Simulation summary

1. Tl2MgNiCl6 (P-3m1): r2SCAN+rVV10 calculated minimum direct energy gap 2.63 eV
2. MgTiAu2 (Fm-3m): DFT-r2SCAN net magnetization 0.0 μB per atom
3. RbVO2F (Pmm2): r2SCAN+rVV10 formation energy from the elements -2.7 eV atom⁻¹
4. Mg2Ag5Ga3 (I4/m): DFT-r2SCAN density 7.75 g/cc, E_hull (compound itself excluded from the hull) 39 meV atom⁻¹, cohesive energy per atom 2.69 eV atom⁻¹, total DOS at the Fermi energy 0.27 per eV per atom
5. Li2BaTiO4 (I-42m): DFT-r2SCAN calculated bandgap 5.1 eV
6. ordered BeIn0.75Al1.25S4 (P1): DD-RSH-CAM with spin-orbit coupling calculated bandgap 4.3 eV
7. Na2CdO2 (Cc): DFT-HSE06 V/N 15 Å^3/atom
8. Th2O(PO4)2 (C2/m): DFT-r2SCAN V/N 17 Å^3/atom
9. AcMgTl2 (Fm-3m): DFT-r2SCAN formation energy from the elements -0.3 eV atom⁻¹
10. EuPd2Cd2 (I4/mmm): DFT-r2SCAN shear modulus 17 GPa, Young's modulus E 47 GPa
11. CsVMoCl6 (P3m1): r2SCAN+rVV10 density 3.11 g/cc, cohesive energy per atom 3.89 eV atom⁻¹
12. B2O3 (P-62m): DFT-PBE density 0.82 g/cc, cohesive energy per atom 6.75 eV atom⁻¹; vs lab value: B2O3 (amorphous): density = 1.8 g/cm³ (ambient conditions); B2O3 (phase not stated): cohesive energy = 3145.7 kJ/mol, or 6.5206 eV per atom (298.15 K, enthalpy of atomisation at 298 K)
13. CaCdSn (Pnma): r2SCAN+rVV10 formation energy from the elements -0.6 eV atom⁻¹
14. ThCr2Si2-type SrPd2Sb2 (I4/mmm): r2SCAN+rVV10 density 7.71 g/cc, E_hull (compound itself excluded from the hull) 15 meV atom⁻¹, cohesive energy per atom 4.10 eV atom⁻¹, total DOS at the Fermi energy 0.35 per eV per atom
15. RbLiSO4 (Pna21): PBE0 calculated minimum direct energy gap 7.83 eV, density 2.92 g/cc, E_hull (compound itself excluded from the hull) -13 meV atom⁻¹
16. CaAlB3O7 (Cmme): DFT-r2SCAN V/N 8 Å^3/atom; vs lab value: volume = 8.51 Å³/atom (diffraction)
17. AuNbI6 (C2/c): r2SCAN+rVV10 density 5.61 g/cc, E_hull (compound itself excluded from the hull) 37 meV atom⁻¹, cohesive energy per atom 2.78 eV atom⁻¹
18. SrZnB2O5 (Ima2): DFT-PBE formation energy from the elements -2.4 eV atom⁻¹
19. Sr2RuO3Cl (P4/nmm): r2SCAN+rVV10 (remark: the magnetic order is undecided) highest magnetic moment on any atom 0.59 Bohr magnetons, magnetic polarization J 0.11 T, magnitude of the spin polarisation of the Fermi-level density of states 100 %, FM stabilisation energy against the most favourable competing order 0.0 meV per magnetic atom
20. Ba2CrSbO6 (P-6m2): r2SCAN+rVV10 highest magnetic moment on any atom 2.31 Bohr magnetons, magnetic polarization J 0.00 T, FM stabilisation energy against the most favourable competing order -85 meV per magnetic atom
21. AgCu2I3 (Cmme): DFT-HSE06 calculated bandgap 2.6 eV
22. MnMo2O4 (Ima2): DFT-r2SCAN V/N 11 Å^3/atom
23. Nowotny–Juza LiZnN: DFT-HSE06 calculated minimum direct energy gap 1.89 eV, density 4.97 g/cc, E_hull (compound itself excluded from the hull) -117 meV atom⁻¹; vs lab value: band gap = 1.98 eV (photoacoustic spectroscopy), density = 4.61 g/cm³ (antifluorite type)
24. EuTh(BO3)2 (R-3): DFT-r2SCAN formation energy from the elements -3.2 eV atom⁻¹
25. Co2Ge3O8 (R-3m): r2SCAN+U formation energy from the elements -1.6 eV atom⁻¹
26. TlFeS2 (C2/m): DFT-HSE06 calculated minimum direct energy gap 2.39 eV
27. Cs2WO4 (P-3m1): DFT-HSE06 calculated bandgap 6.2 eV
28. Ba2InSbSe5 (Cmc21): r2SCAN+rVV10 net magnetization 0.0 μB per atom
29. hexagonal EuCl3: DFT-r2SCAN density 4.25 g/cc, cohesive energy per atom 3.79 eV atom⁻¹; vs lab value: density = 4.4 g/cm³ (hexagonal)
30. KNaEuTaO5 (P4/nmm): DFT-r2SCAN calculated minimum direct energy gap 0.89 eV
31. Cs2CoSiO4 (I-4): DFT-r2SCAN highest magnetic moment on any atom 2.45 Bohr magnetons, magnetic polarization J 0.00 T, FM stabilisation energy against the most favourable competing order -2 meV per magnetic atom
32. MnSbF8 (C2): r2SCAN+U net magnetization 0.0 μB per atom